crystal; symmetry; case; theory; remark; top optical phonon [cm-1]; experimental value
rhombohedral PdNiO2 (palladium nickel oxide); R-3m, no. 166; -; MACE-MPA-0 (machine-learned potential); without LO-TO splitting; 519; -
cubic Au3VTe4 (gold vanadium telluride); P-43m, no. 215; same cell size and shape as Ag3VTe4; HSE06; without LO-TO splitting; 256; -
orthorhombic MgSiPBi; I2_12_12_1, no. 24; -; PBEsol; without LO-TO splitting; 423; -
orthorhombic AuAlS2 (gold aluminum sulfide); Ibam, no. 72; -; PET-OMat-S+D3(BJ) (machine-learned potential); without LO-TO splitting; 495; -
In4GaAl3Sb8; I-4m2; -; PET-MAD-S 1.6+D3(BJ) (machine-learned potential); without LO-TO splitting; 309; -
trigonal Ba2TeCl2; P-3m1, no. 164; -; WC; without LO-TO splitting; 162; -
t-Se; -; -; r2SCAN+D3(BJ); without LO-TO splitting; 234; highest zone-centre phonon 237 cm⁻¹ (Raman-active A1 mode)
trigonal MgZn2S3 (magnesium zinc sulfide); P3m1, no. 156; -; PBEsol; without LO-TO splitting; 379; -
cubic WO2 (tungsten oxide); Fm-3m, no. 225; ε_biax = +1% in the (001) plane; PET-MAD-S 1.6 (machine-learned potential); without LO-TO splitting; 537; -
trigonal PbTiTeO6; P312, no. 149; -; PBEsol; without LO-TO splitting; 657; -
BaSr3S4; P4/mmm; -; LDA; without LO-TO splitting; 259; -
ScAlO3; R3c; -; PET-OMAD-S (machine-learned potential); without LO-TO splitting; 693; -
orthorhombic Si2CN4; Aea2, no. 41; [100] axis strained uniaxially by -2.4%; HSE06; without LO-TO splitting; 2356; -
tetragonal LiMn2GaO4 (lithium manganese gallium oxide); I-42m, no. 121; -; PBEsol; "not the ground state; without LO-TO splitting"; 597; -
rhombohedral Cd3Hg2SeTe4; R3m, no. 160; ε_biax = -1.6% in the (10-10) plane; Stillinger-Weber (force field); without LO-TO splitting; 238; -
tetragonal Rh-Pt-Sn compound RhPt2Sn; P4/mmm, no. 123; [110] axis strained uniaxially by -1.2%; PET-OMat-S (machine-learned potential); without LO-TO splitting; 190; -
trigonal ScInAlN3 (scandium indium aluminum nitride); P3m1, no. 156; [1-100] axis strained uniaxially by -0.75%; PBEsol; without LO-TO splitting; 665; -
trigonal TiSi5C6; P3m1, no. 156; -; r2SCAN+D3(BJ); without LO-TO splitting; 932; -
tetragonal Fe-Ni-Al compound FeNi3Al4; P4/mmm, no. 123; ε_biax = -1.2% in the (100) plane; PBEsol; without LO-TO splitting; 384; -
monoclinic ordered PbSe0.8Te0.2; C2/m, no. 12; -; SevenNet-0 (machine-learned potential); without LO-TO splitting; 124; -
triclinic MgZn2In2Se6 (magnesium zinc indium selenide); P1, no. 1; +2% biaxial strain parallel to (100), zero out-of-plane strain; HSE06; without LO-TO splitting; 300; -
tetragonal Au-Cu compound Au3Cu; I4/mmm, no. 139; ε_biax = -1.2% in the (100) plane; r2SCAN; without LO-TO splitting; 158; -
Ta3Mo5; P4/mmm; -; PET-MAD-S 1.6 (machine-learned potential); without LO-TO splitting; 244; -
tetragonal Cs2HgGeSe4; I-42m, no. 121; [110] axis strained uniaxially by -2.4%; r2SCAN; without LO-TO splitting; 266; -
cubic ordered Ta0.5Nb0.5Mo; F-43m, no. 216; -; SevenNet-l3i5 (machine-learned potential); without LO-TO splitting; 176; -
monoclinic Hf-Nb compound HfNb5; C2/m, no. 12; -; r2SCAN; without LO-TO splitting; 185; -
rhombohedral Sr2Co3Ge (strontium cobalt germanide); R-3m, no. 166; -; r2SCAN; "doubtful: it relaxed to a cell whose proportions differ from the given one's by over 8%; without LO-TO splitting"; 189; -
tetragonal BaWS4 (barium tungsten sulfide); I4_1/amd, no. 141; -; HSE06; without LO-TO splitting; 503; -
SbRh3; Pm-3m; -; PBEsol; without LO-TO splitting; 234; -
monoclinic Cu2Ga2STe3; C2, no. 5; +3.6% [100]/[010] shear strain; r2SCAN; without LO-TO splitting; 308; -
rhombohedral In2Al3As2Sb3; R3m, no. 160; -; HSE06; without LO-TO splitting; 362; -
hexagonal Hf-Pd-In compound HfPdIn; P6_3/mmc, no. 194; -; MACE-MPA-0 (machine-learned potential); without LO-TO splitting; 194; -